compound	space group	functional	shear modulus [GPa]	Young's modulus [GPa]	lab value
Ga3AsS3	#8	r2SCAN+rVV10	29	73	-
HfGeC6	P63mc	r2SCAN meta-GGA	12	31	-
WO3	R3m	r2SCAN meta-GGA	33	93	-
KTaWSi4N8	#25	r2SCAN meta-GGA	61	159	-
rock-salt LaN	#225	r2SCAN+rVV10	74	187	-
Ca2TiO3	Immm	r2SCAN meta-GGA	79	194	-
KHgCl3	#62	r2SCAN+rVV10	10	25	-
Li3Sc2Al15	#166	r2SCAN meta-GGA	61	146	-
RuCu7H6	#225	r2SCAN meta-GGA	44	121	-
AlO(OH)	R3m	r2SCAN meta-GGA	68	173	AlO(OH) (Pmn21): shear modulus = 145.2 GPa (single crystal, Brillouin scattering)
TlGaF6	#148	r2SCAN meta-GGA	26	61	-
Co2NiGe6	#164	r2SCAN meta-GGA	45	121	-
FeAlF6	#148	r2SCAN+U	50	102	-
Ir7PtBi6Sb3S7	#146	r2SCAN+rVV10	80	201	-
MoB4	#166	r2SCAN+rVV10	223	533	-
CaCrP2O7	#14	r2SCAN+U	40	102	-